orthorhombic zinc dichloride (ZnCl2) (space group Pnnm) by GGA-PBEsol => cell volume per atom 20.3 Å³ per atom; vs observed: ZnCl2 (P21/c): volume 25.33 Å³/atom (diffraction)
rhombohedral BiAlAsSb (space group R3m) by GGA-PBE => cell volume per atom 26.8 Å³ per atom
Zn5S4Te (space group I-4m2) by GGA-PBEsol => cell volume per atom 20.8 Å³ per atom
cubic Ge2HfTiO6 (space group Fm-3m) by TPSS => cell volume per atom 12.5 Å³ per atom
monoclinic ordered Cd0.5Zn0.5Se (space group Cm), (001)-plane biaxial strain: -1.6% by Stillinger-Weber (force field) => cell volume per atom 24.6 Å³ per atom
rhombohedral InAlO3 (space group R3m) by vdW-DF2 => cell volume per atom 11.9 Å³ per atom
orthorhombic Sr2ZrHfO6 (space group Amm2) by GGA-PBE => cell volume per atom 14.4 Å³ per atom
tetragonal Cu2TlTe2 (space group I4/mmm), (001)-plane biaxial strain: +1% by GGA-PBE => cell volume per atom 25.8 Å³ per atom
cubic titanium (Ti) (space group Fm-3m) by SCAN => cell volume per atom 17.2 Å³ per atom; vs observed: Ti (P63/mmc): volume 17.66 Å³/atom (diffraction)
hexagonal Li2MnV3O8 (space group P63mc) by MACE-MPA-0 (machine-learned potential) => cell volume per atom 10.9 Å³ per atom
Ca6BiSiN2 (space group Fm-3m) by LDA => cell volume per atom 21.2 Å³ per atom
TiO2 (space group P42/nmc) by SevenNet-l3i5+D3(BJ) (machine-learned potential) => cell volume per atom 9.9 Å³ per atom; vs observed: TiO2 (P42/mnm): volume 10.41 Å³/atom (diffraction)
trigonal mercury oxide (HgO) (space group P3221) by r2SCAN+D3(BJ)-ATM => cell volume per atom 16.4 Å³ per atom; vs observed: HgO (Imm2): volume 16.13 Å³/atom (diffraction)
rhombohedral ordered MgTe0.25Se0.75 (space group R3m), (0001)-plane biaxial strain: -2% by LDA => cell volume per atom 26.9 Å³ per atom
Ga3NAs2 (space group I-4m2) by PET-OMat-S (machine-learned potential) => cell volume per atom 19.1 Å³ per atom
rutile stannic oxide (space group P42/mnm) by LDA => cell volume per atom 12.2 Å³ per atom; vs observed: volume 11.91 Å³/atom (diffraction)
MgZnGe2Sb4 (space group I-4) by MACE-MPA-0 (machine-learned potential) => cell volume per atom 30.8 Å³ per atom
orthorhombic MnPtPdNi (space group Pmmm) by optB86b-vdW => cell volume per atom 13.5 Å³ per atom
BaPbV2Se6 (space group P-6m2), at 6 GPa by PET-OMat-S (machine-learned potential) => cell volume per atom 22.3 Å³ per atom
NaLiNb2Se6 (space group R32), at 1.5 GPa by GGA-PBE => cell volume per atom 23.1 Å³ per atom
tetragonal Na2Re2AsP (space group P4mm), (001)-plane biaxial strain: -1.5% by PET-OMat-S (machine-learned potential) => cell volume per atom 18.8 Å³ per atom
tetragonal ordered Ta0.5Nb0.5Ga3 (space group P4/mmm), (001)-plane biaxial strain: +3% by PET-OMat-S (machine-learned potential) => cell volume per atom 16.8 Å³ per atom
orthorhombic Si2CGe (space group Pmn21) by PET-OMAD-S (machine-learned potential) => cell volume per atom 14.7 Å³ per atom
orthorhombic Ti3MoAl8 (space group Amm2), ε_[100] = +0.75%, uniaxial by r²SCAN => cell volume per atom 15.5 Å³ per atom